MS2 run on orthorhombic MgLaAlO4 (Aem2) finished: calculated lowest direct bandgap = 2.918 eV
DFT-HSE06 run on monoclinic Mg3Cd2HgTe6 (Cm), under uniaxial strain of +1.5% in the [100] direction finished: calculated lowest direct bandgap = 1.758 eV, energy relative to the unstrained structure = 0.902 meV atom⁻¹, uniaxial stress (+ tensile, − compressive) = 0.585 GPa
DD-r2SCANH run on monoclinic YWN3 (C2/c), pressurized to 2.5 GPa finished: calculated lowest direct bandgap = 3.857 eV
DFT-r2SCAN run on rhombohedral NaScTe2 (R-3m), lattice parameters set to NaLuTe2 values finished: calculated lowest direct bandgap = 1.622 eV
HSEsol+SOC run on triclinic C14H4Te12 (P-1) finished: calculated lowest direct bandgap = 1.080 eV
DFT-HSE06 run on orthorhombic ordered In0.25Ga0.75P0.5Sb0.5 (Cmm2), lattice parameters set to InAl3P2Sb2 values finished: calculated lowest direct bandgap = 0.484 eV
DFT-HSE06 run on SrCu2O2 (I41/amd) finished: calculated lowest direct bandgap = 3.280 eV; vs observed: band gap = 3.2 eV (p-type)
HSE06+D3 run on rhombohedral COSe (R3m), lattice parameters set to COS values finished: calculated lowest direct bandgap = 5.292 eV
evGW0@r2SCAN run on C17H10FN3O2 (P-1), at 4.5 GPa finished: calculated lowest direct bandgap = 3.949 eV
HISS run on C24H56BiI9N4 (P-1), +3% uniaxial strain along [010] finished: calculated lowest direct bandgap = 3.128 eV, reciprocal of the direction-averaged inverse hole effective mass = 3.094 m₀; vs observed: unstrained C24H56BiI9N4 (P-1): optical gap = 1.58 eV (absorption onset)
DD-RSH-CAM run on monoclinic C7H4I2Se (P21/m), lattice parameters set to C7H4Br2Se values finished: calculated lowest direct bandgap = 1.865 eV
HSE12s run on InGa7Se5S3 (P3m1) finished: calculated lowest direct bandgap = 2.031 eV